{"compound": "KN5", "space_group": "Pnma", "method": "r2SCAN", "formation enthalpy [eV atom⁻¹]": -0.01}
{"compound": "RuTmPO", "space_group": "P4/nmm", "method": "HSE06", "formation enthalpy [eV atom⁻¹]": -2.22}
{"compound": "GaCo₂Pr₂C", "space_group": "Immm", "method": "r2SCAN", "formation enthalpy [eV atom⁻¹]": -0.33}
{"compound": "Mg4Ag2In5", "space_group": "P2/m", "method": "r2SCAN", "formation enthalpy [eV atom⁻¹]": -0.14}
{"compound": "Al₃Pd₄Ge", "space_group": "R3", "method": "r2SCAN", "formation enthalpy [eV atom⁻¹]": -0.78}
{"compound": "WYO₄", "space_group": "Cmmm", "method": "r2SCAN+U", "formation enthalpy [eV atom⁻¹]": -2.91}
{"compound": "GaPdLi₂", "space_group": "F4̄3m", "method": "r2SCAN", "formation enthalpy [eV atom⁻¹]": -0.54}
{"compound": "In₃ScS₆", "space_group": "R3", "method": "r2SCAN+rVV10", "formation enthalpy [eV atom⁻¹]": -1.11}
{"compound": "MgCN₂", "space_group": "R3̄m", "method": "r2SCAN+rVV10", "formation enthalpy [eV atom⁻¹]": -0.79, "expt.": "formation enthalpy -61 kcal/mol (298 K)"}
{"compound": "Cu₂Ni₅Ta", "space_group": "I4/mmm", "method": "r2SCAN", "formation enthalpy [eV atom⁻¹]": -0.15}
{"compound": "WMg₃O₆", "space_group": "R3̄", "method": "r2SCAN", "formation enthalpy [eV atom⁻¹]": -2.75}
{"compound": "CuV", "space_group": "P4/nmm", "method": "r2SCAN", "formation enthalpy [eV atom⁻¹]": 0.07}
{"compound": "Lu₂TeO₆", "space_group": "P4₂/mnm", "method": "HSE06", "formation enthalpy [eV atom⁻¹]": -2.54}
{"compound": "AlMnFe₂", "space_group": "I4/mmm", "method": "r2SCAN", "formation enthalpy [eV atom⁻¹]": -0.10}
{"compound": "Rh₂Zr₄N", "space_group": "Fd3̄m", "method": "r2SCAN", "formation enthalpy [eV atom⁻¹]": -1.11}
{"compound": "Ti₅C₄N", "space_group": "R3̄m", "method": "r2SCAN+rVV10", "formation enthalpy [eV atom⁻¹]": -1.24}
{"compound": "Mg2ZnN2", "space_group": "I4/mmm", "method": "r2SCAN", "formation enthalpy [eV atom⁻¹]": -0.67}
{"compound": "In₅LiO₈", "space_group": "F4̄3m", "method": "HSE06", "formation enthalpy [eV atom⁻¹]": -1.62}
{"compound": "TmFe5B2", "space_group": "Immm", "method": "r2SCAN", "formation enthalpy [eV atom⁻¹]": -0.25}
{"compound": "Mo₄Sc₃", "space_group": "I4/mmm", "method": "r2SCAN", "formation enthalpy [eV atom⁻¹]": 0.03}
{"compound": "Nb₃SiC", "space_group": "Cmcm", "method": "r2SCAN+rVV10", "formation enthalpy [eV atom⁻¹]": -0.73}
{"compound": "Ga₂Mg₂Te₅", "space_group": "P3̄m1", "method": "HSE06", "formation enthalpy [eV atom⁻¹]": -0.67}
{"compound": "MgTe", "space_group": "F-43m", "method": "r2SCAN+rVV10", "formation enthalpy [eV atom⁻¹]": -1.03, "expt.": "MgTe (wurtzite (B4), P63mc): formation enthalpy -208 kJ/mol (298 K)"}
{"compound": "Rh₆HoGe₄", "space_group": "P6̄m2", "method": "r2SCAN", "formation enthalpy [eV atom⁻¹]": -0.78}
{"compound": "V₂TiC", "space_group": "P4/nmm", "method": "PBEsol", "formation enthalpy [eV atom⁻¹]": -0.44}
{"compound": "W₂BaO₆", "space_group": "C2/m", "method": "r2SCANh", "formation enthalpy [eV atom⁻¹]": -2.53}
{"compound": "CdI2-type GeI₂", "method": "rev-vdW-DF2", "formation enthalpy [eV atom⁻¹]": -0.35, "expt.": "formation enthalpy -92 kJ/mol, or -0.318 eV/atom (298 K)"}
{"compound": "Bi₃PbIn₄", "space_group": "I4/mcm", "method": "r2SCAN+rVV10", "formation enthalpy [eV atom⁻¹]": 0.02}
{"compound": "Ac2Hg2Sn3", "space_group": "C2/m", "method": "r2SCAN", "formation enthalpy [eV atom⁻¹]": -0.61}
{"compound": "low-temperature Sn₂Co₃", "method": "r2SCAN", "formation enthalpy [eV atom⁻¹]": 0.10, "expt.": "Sn2Co3 (NiAs type, P63/mmc): formation enthalpy -56.4 kJ/mol (298 K)"}
{"compound": "CsCl-type AlIr", "method": "r2SCAN", "formation enthalpy [eV atom⁻¹]": -1.04, "expt.": "formation enthalpy -185 kJ/mol, or -0.961 eV per atom (give or take 0.018, by direct synthesis calorimetry)"}
{"compound": "Cu2Al", "space_group": "P63/mmc", "method": "r2SCAN", "formation enthalpy [eV atom⁻¹]": -0.19, "expt.": "Cu2Al (γ): formation enthalpy -68.9 kJ/mol"}